Computed values

formula, symmetry, functional, remark, computed band gap [eV], measured
LaBi2O4Cl, P4/mmm, DFT (PBEsol), -, 1.16, "LaBi2O4Cl (P21/c): band gap 2.79 eV (powder, optical absorption edge)"
InGa₄AlSb₆, "P3m1, trigonal", r2SCAN meta-GGA, doubtful: the gap is so narrow that the bands may be crossed or inverted, 0.11, -
Ga₃SbN₄, "P4̄3m, cubic", DFT (PBE), -, 0.00, -
B2NP, P3m1, DFT (PBEsol), doubtful: the gap is so narrow that the bands may be crossed or inverted, 0.11, -